- Co6NiPt (Pmm2): DFT-r2SCAN volume 11.4 Å³/atom
- β′-RuTa, at 12 GPa: MACE-MPA-0 (machine-learned potential) volume 15.2 Å³/atom; vs experimental value: RuTa (P4/mmm) at ambient pressure: volume = 15.96 Å³/atom (diffraction)
- Hf2TiSiC4 (P3m1), P3m1 order with 10% unlike pairs: PET-OMat-S (machine-learned potential) volume 14.0 Å³/atom
- CoFe2Pt3 (Cmmm), at 10 GPa: DFT-PBEsol volume 12.8 Å³/atom
- HfSe10Sn4 (P-3m1), (0001) plane strained biaxially by -0.5%: r2SCAN+D3(BJ) volume 25.9 Å³/atom
- Au3La4Pb (Pmm2): DFT-HSE06 volume 29.5 Å³/atom
- Cd3Mg4MnS4Te4 (Cm), uniaxial [010] strain of +1.5%: DFT-PBEsol volume 27.8 Å³/atom
- Ge2V2W (P4/mbm): SOGGA volume 14.0 Å³/atom
- BaHfTa2O8 (P-3m1): CHGNet 0.3.0 (machine-learned potential) volume 18.6 Å³/atom
- Se8TaV2W (Imm2), FM ordering: rVV10 volume 21.5 Å³/atom
- bcc argon (Im-3m), at 6 GPa: HSE06+D3 volume 25.4 Å³/atom
- Pt8Rh (I4/mmm), uniaxial [001] strain of +1.5%: GFN1-xTB (tight binding) volume 17.1 Å³/atom
- Fe3Ni (P4/mmm): MS0 volume 11.4 Å³/atom
- MgO (Fm-3m): DFT (LDA) volume 9.1 Å³/atom; vs experimental value: volume = 9.34 Å³/atom (296 K, diffraction)
- AlB2-type molybdenum diboride, uniaxial [1-100] strain of +1%: DFT (LDA) volume 8.5 Å³/atom; vs experimental value: unstrained MoB2 (P6/mmm): volume = 8.14 Å³/atom (diffraction)
- As4Ga4HgSe (R3m), uniaxial [1-100] strain of +3.6%: DFT-r2SCAN volume 24.4 Å³/atom
- AuAg4CuSn4 (Pm), -1% biaxial strain in the (001) plane: DFT-PBEsol volume 20.6 Å³/atom
- Mo3Ta (Fm-3m): EAM (force field) volume 16.1 Å³/atom
- Au6MgTa (P4/mmm): DFT-r2SCAN volume 17.6 Å³/atom
- O (oxygen) (P4_2/mnm), at 3 GPa: rVV10 (remark: doubtful: two programs disagree under rVV10) volume 13.4 Å³/atom
- GaIn3N4 (P3m1): MACE-MPA-0 (machine-learned potential) volume 15.1 Å³/atom
- Al5As4Ga3P4 (P1), uniaxial [100] strain of -4.5%: GFN1-xTB (tight binding) volume 17.6 Å³/atom
- MgSc2ZrO6 (R3): DFT-PBEsol volume 11.6 Å³/atom
- Al2Ga4InSb7 (R3m): DFT-PBEsol volume 29.7 Å³/atom
- Al6CuIr2Pt3 (Cmmm): DFT-r2SCAN volume 13.8 Å³/atom
- AuGe3Sc2 (P3m1): DFT-r2SCAN volume 18.4 Å³/atom
- Cl3CsTa (P6_3/mmc): DFT-PBEsol volume 26.4 Å³/atom
- Co3Ge2Si2Zr (Pm): DFT-PBEsol volume 13.4 Å³/atom
- IKNiO6 (P312): PET-OMAD-S (machine-learned potential) volume 14.7 Å³/atom
- Co3TiW (Cc): DFT-r2SCAN volume 12.4 Å³/atom
- Mg6S5Te (R3): DFT-PBEsol volume 24.0 Å³/atom
- NaLaTi2O6 (sodium lanthanum titanate) (P4/mmm): DFT-PBEsol volume 11.6 Å³/atom